Simulation summary

| crystal | symmetry | system | method | remark | result | expt. |
|---|---|---|---|---|---|---|
| MgHfCoGa | F-43m | - | r2SCAN | doubtful: a missing or small moment may come from starting with too little spin, or none | min. optical phonon freq. at Γ (imag. as negative) 113.8 cm-1 | - |
| MnIn₂S₂Se₂ | P1, triclinic | - | SevenNet-l3i5 (machine-learned potential) | - | min. optical phonon freq. at Γ (imag. as negative) 63.89 cm-1 | - |
| Li₃WO₃F₃ | R3, rhombohedral | - | PBEsol | - | min. optical phonon freq. at Γ (imag. as negative) 153.1 cm-1; average ε∞ 2.905; long-wavelength refractive index n∞ averaged over polarisation directions 1.704; refractive index difference ne − no -0.120 | - |
| L12-ordered CrPt₃ | - | under biaxial strain of +2.25% in the (110) plane, other dimensions fixed | HSE06 | - | min. optical phonon freq. at Γ (imag. as negative) 107.4 cm-1 | - |
| strontium selenate | I4₁/amd, tetragonal | - | PBEsol | - | min. optical phonon freq. at Γ (imag. as negative) 61.62 cm-1; average lattice thermal conductivity at 300 K 4.317 W/m·K; lattice thermal conductivity perpendicular to the c axis at 300 K 3.216 W/m·K; phonon thermal conductivity along the c-axis at 300 K 6.518 W/m·K; average κL at 300 K (isotopically pure) 4.347 W/m·K | - |
| Mg₂ZnCdSn₂O₈ | Imm2, orthorhombic | - | HSE06 | - | min. optical phonon freq. at Γ (imag. as negative) 120.7 cm-1 | - |
| CaPtN | P4₂/mmc, tetragonal | - | HSE06 | - | min. optical phonon freq. at Γ (imag. as negative) 61.58 cm-1 | - |
| ScAgZnAl | F4̄3m, cubic | under biaxial strain of +3% in the (001) plane, other dimensions fixed | PBEsol | - | min. optical phonon freq. at Γ (imag. as negative) 106.5 cm-1 | - |
| MoSSe | Cm | +2.25% biaxial strain in the (100) plane, other dimensions held | CHGNet 0.3.0+D3(BJ) (machine-learned potential) | - | min. optical phonon freq. at Γ (imag. as negative) 94.52 cm-1 | - |
| Cd4HgS4Te | Imm2 | -1% biaxial strain in the (001) plane | PBEsol | - | min. optical phonon freq. at Γ (imag. as negative) 26.51 cm-1 | - |
| Ga₇PAs₄Sb₂ | R3m, rhombohedral | - | r2SCAN | - | min. optical phonon freq. at Γ (imag. as negative) 32.08 cm-1; average lattice thermal conductivity at 300 K 20.91 W/m·K; lattice thermal conductivity perpendicular to the c axis at 300 K 23.91 W/m·K; phonon thermal conductivity along the c-axis at 300 K 14.90 W/m·K; average κL at 300 K (isotopically pure) 21.37 W/m·K | - |
| Mg2Al2Se5 | P-3m1 | - | r²SCAN+D3(BJ) | - | min. optical phonon freq. at Γ (imag. as negative) 38.01 cm-1; average lattice thermal conductivity at 300 K 6.366 W/m·K; lattice thermal conductivity perpendicular to the c axis at 300 K 9.018 W/m·K; phonon thermal conductivity along the c-axis at 300 K 1.061 W/m·K; average κL at 300 K (isotopically pure) 6.619 W/m·K | - |
| PtAu3 | C2/m | +2.4% biaxial strain in the (001) plane | SevenNet-l3i5 (machine-learned potential) | - | min. optical phonon freq. at Γ (imag. as negative) 40.35 cm-1 | - |
| chalcopyrite AgGaS2 | I-42d | +1.5% uniaxial strain along [001], other dimensions held | r2SCAN | - | min. optical phonon freq. at Γ (imag. as negative) 36.88 cm-1; average ε∞ 6.248; long-wavelength refractive index n∞ averaged over polarisation directions 2.500 | unstrained AgGaS2 (I-42d): electronic permittivity 5.7 (optical reflectivity); unstrained AgGaS2 (chalcopyrite, I-42d): refractive index 2.4 (mid-infrared) |
| zinc-blende ZnS | F4̄3m, cubic | ε_biax = +1.6% in the (110) plane | PET-MAD-S 1.6 (machine-learned potential) | - | min. optical phonon freq. at Γ (imag. as negative) 264.0 cm-1; average lattice thermal conductivity at 300 K 34.70 W/m·K; average κL at 300 K (isotopically pure) 37.92 W/m·K | unstrained ZnS (F-43m): thermal conductivity 27 W/(m K) (300 K) |
| GaMoO₄F | P4/nmm, tetragonal | P = 12 GPa | HSE06 | - | min. optical phonon freq. at Γ (imag. as negative) -142.8 cm-1 | - |